At the PET-OMAD-S (machine-learned potential) level, NaLiLa<sub>2</sub>Se<sub>4</sub> (space group No. 123) shows an atomic volume of 26.8 Å³ per atom.
At the PBE+D3 level, body-centered cubic Au shows an atomic volume of 17.4 Å³ per atom. In experiments on Au (Fm-3m), the volume is 16.96 Å³/atom (diffraction).
At the PET-OMat-S (machine-learned potential) level, Cu<sub>3</sub>CTe (space group No. 38) (remark: doubtful) shows a heat of formation of 0.59 eV/atom.
According to optB88-vdW, PtSSe (space group No. 12) (uniaxial strain ε = -1% along [001]) has a calculated VBM–CBM gap of 0.00 eV.
At the r2SCAN+rVV10 level, SiC (space group No. 194) shows a lowest zone-centre optic mode frequency (negative when imaginary) of 27.12 cm⁻¹.
At the PET-OMAD-S (machine-learned potential) level, LiInCl<sub>4</sub> (space group No. 166) (remark: without LO-TO splitting) shows a highest Γ-point phonon frequency of 336 cm⁻¹.
At the DFT-LDA level, SnMo<sub>2</sub>Te<sub>6</sub> (space group No. 164) shows a calculated VBM–CBM gap of 0.00 eV.
According to DFT-LDA, a sheet of TiSnS2Se2 (on the lattice of HfSnS2Se2) has a calculated VBM–CBM gap of 0.00 eV.
According to DFT (PBE), Lu2CoIn3 (space group P63/mmc) (spins ferromagnetic) (remark: doubtful: it includes the strain energy of another functional's geometry) has a heat of formation of -0.21 eV/atom.
According to GW (G₀W₀@PBEsol), GeSiO<sub>4</sub> (space group No. 65) (uniaxial strain ε = +3% along [010]) has a calculated minimum direct energy gap of 4.786 eV.
At the HSE06@PBE level, Ca<sub>2</sub>OF<sub>2</sub> (space group No. 65) shows a calculated minimum direct energy gap of 5.147 eV.
At the BLYP level, Mn<sub>3</sub>Co<sub>3</sub>S<sub>8</sub> (space group No. 166) ((0001)-plane biaxial strain: -1.2%) shows a calculated VBM–CBM gap of 0.00 eV.